{"compound": "Ca5Ga3", "space_group": "Fmmm", "system": "neutral Ga vacancy (site 2 of 3), 32-atom cell", "method": "HSE", "remark": "doubtful: the average over energy may be far from the value at the Fermi level itself, and can even change the other way", "density of states within about 0.4 eV of the Fermi level [states/eV per atom]": 0.577}
{"compound": "Sc6Ru5Co", "space_group": "Immm", "method": "AM05", "density of states within about 0.4 eV of the Fermi level [states/eV per atom]": 0.965}
{"compound": "SrGeN2", "space_group": "I-42d, no. 122", "method": "GGA-PBEsol", "elastic constant C13 [GPa]": 83.48, "elastic constant C33 [GPa]": 113.6, "elastic constant C44 [GPa]": 72.18, "Poisson's ratio (Hill average)": 0.290, "longitudinal speed of sound in a polycrystal [km/s]": 5.941, "transverse speed of sound in a polycrystal [km/s]": 3.230}
{"compound": "Sc3Pd2", "space_group": "P4/mmm", "system": "(110) surface, 6.9 Å film", "method": "GGA-PBEsol", "surface energy [J/m²]": 1.26}
{"compound": "La4CuZn", "space_group": "P4/mmm, no. 123", "system": "(110)-oriented surface, 7.9-Å-thick slab", "method": "HSE12", "calculated band gap [eV]": 0.00}
{"compound": "TiPdSi", "space_group": "Pnma, no. 62", "method": "r²SCAN", "lattice constant a [Å]": 6.335, "lattice constant b [Å]": 3.767, "lattice constant c [Å]": 7.389, "measured": "a = 6.324, b = 3.779, c = 7.394 Å (quoted from experiment, on the paper's own axes)"}
{"compound": "CoNiCu2", "space_group": "R-3m, no. 166", "system": "(11-20)-oriented surface, 3.7-Å-thick slab", "method": "GGA-PBEsol", "magnetic moment [μB per atom]": 0.58}
{"compound": "La2Co3PtAs4", "space_group": "P-4m2, no. 115", "method": "GGA-PBEsol", "density of states within about 0.4 eV of the Fermi level [states/eV per atom]": 0.549, "spin polarisation near the Fermi level [%]": -6.07, "largest spin moment on one atom [μB]": 1.108}
{"compound": "SnW2MoS8", "space_group": "Pmm2, no. 25", "system": "indium incorporated on the tungsten sublattice (InW) (site 1 of 2), 1 of 4 replaced", "method": "HSE06+D3(BJ)", "substitution energy [eV]": 4.36}
{"compound": "InAl4P2As3", "space_group": "Cm", "system": "(010) surface, 6.0 Å film", "method": "HISS", "calculated smallest direct gap [eV]": 1.514}
{"compound": "V3C", "space_group": "Pnma", "method": "HSE", "formation energy [eV per atom]": -0.45}
{"compound": "MgNiO3", "space_group": "R-3", "system": "(0001) surface, 13.5 Å film", "method": "HSE", "surface energy [J/m²]": 0.89}
{"compound": "NbRu3Co2Al4", "space_group": "P4mm, no. 99", "method": "MACE-MPA-0 (machine-learned potential)", "remark": "without LO-TO splitting", "highest zone-center phonon [cm⁻¹]": 352}
{"compound": "MgRuO4", "space_group": "P21/c, no. 14", "system": "(001)-oriented surface, 5.0-Å-thick slab", "method": "GGA-PBEsol", "ionization energy [eV]": 5.48}
{"compound": "Mg6Pd2Zn", "space_group": "P-3m1, no. 164", "method": "GGA-PBEsol", "volume [Å³ per atom]": 17.6}
{"compound": "Ti2VSe6", "space_group": "C2/m, no. 12", "system": "sheet, thickness of 2 layers", "method": "HISS", "remark": "doubtful: this k-mesh is coarse for a metal", "work function [eV]": 6.32}
{"compound": "Sc2ZnN", "space_group": "Cmcm", "system": "(001) surface, 6.6 Å film", "method": "GGA-PBEsol", "density of states within about 0.2 eV of the Fermi level [states/eV per atom]": 0.871}
{"compound": "ordered Mg0.5Zn0.5Te", "system": "(110) film, film thickness ~11 Å", "method": "HISS", "calculated band gap [eV]": 3.08}
{"compound": "La5Ru2Sn", "space_group": "Fmmm", "system": "Y substituting for La (4-fold site), 1 in 20", "method": "PET-OMAD-S (machine-learned potential)", "substitution energy [eV]": 0.09}
{"compound": "ScIrAu2", "space_group": "P4/mmm, no. 123", "method": "HSE", "density of states within about 0.4 eV of the Fermi level [states/eV per atom]": 0.136}
{"compound": "Sc4PS4", "space_group": "I4/m, no. 87", "method": "HSE", "remark": "doubtful: it includes the strain energy of another functional's geometry", "formation energy [eV per atom]": -1.99}
{"compound": "MgCu2Se2", "system": "(11-20) film, about 8 Å thick (on the ordered crystal's own axes), with S for the outermost Se", "method": "DFT-LDA", "electron affinity [eV]": 4.31}
{"compound": "SrBiO3", "space_group": "R-3", "system": "(11-20) surface, 9.1 Å film", "method": "HSE", "calculated band gap [eV]": 1.91}
{"compound": "NiSi", "space_group": "Pmmn, no. 59", "method": "WC", "density of states within about 0.4 eV of the Fermi level [states/eV per atom]": 0.278}